| Crystal | Space group | Case | Theory | Volume [Å³/atom] | observed |
|---|---|---|---|---|---|
| Sn5Si9 | R3m, rhombohedral | - | PBEsol | 24.8 | - |
| ZrTa4C5 | R-3m | +1.6% uniaxial strain along [0001] | r2SCAN | 11.6 | - |
| AlN | F-43m | +1.6% biaxial strain in the (110) plane | PBE | 10.9 | unstrained AlN (P63mc): volume 10.43 Å³/atom (diffraction) |
| MnSe (manganese monoselenide) | F-43m, cubic | spins alternating (001) planes | r2SCAN | 24.9 | MnSe (F-43m): volume 24.64 Å³/atom (diffraction) |